DFT results

At the PW91 level, the (10-10) surface of hexagonal NiSe [P63/mmc] (9.4 Å film) shows a calculated bandgap energy of 0.00 eV.
According to DFT-PBEsol, the (11-20) surface of rhombohedral CrTiCN [R3m] (8.9 Å thick) (remark: not the ground state) has a surface energy σ of 2.58 J/m².
At the PBE+D3(BJ) level, a two-dimensional (2D) nanosheet of rhombohedral SnP2S6 [R3] (layer count 1) shows a calculated bandgap energy of 1.36 eV. When bulk SnP2S6 (layered rhombohedral R3) is measured, the band gap is 2.3 eV (single crystal, UV-Vis-NIR transmission).
At the DFT-PBE level, B_N (site 2 of 2) in tetragonal Ti4CN3 [P4/mmm] (1 out of 12) shows an energy of substitution of 2.46 eV.
At the DFT-PBEsol level, Ge_Al in cubic Al4GaCuO8 [F-43m] (1 out of 8) shows a near-Fermi-level density of states (DOS, window half-width ≈ 0.4 eV) of 0.070 states/eV per atom.
According to DFT-PBE, tetragonal Mg2SeS [P4/mmm] has a maximum phonon frequency at Γ (simulation cell) of 249.3 cm-1 and a ΔH_mix relative to MgS (Fm-3m) and MgSe (Fm-3m) of 21.97 meV/atom.
At the PET-OMat-S (machine-learned potential) level, the (001) surface of cubic SnS2 (tin(IV) sulfide) [Fd-3m] (5.2 Å thick) shows a surface energy σ of 0.28 J/m².
According to DFT-PBEsol, neutral Va_Si (site 2 of 3) in monoclinic Ge3Si3N8 [Pm] (28-atom simulation cell) (remark: doubtful) has a total magnetization of the cell of 4 μ_B.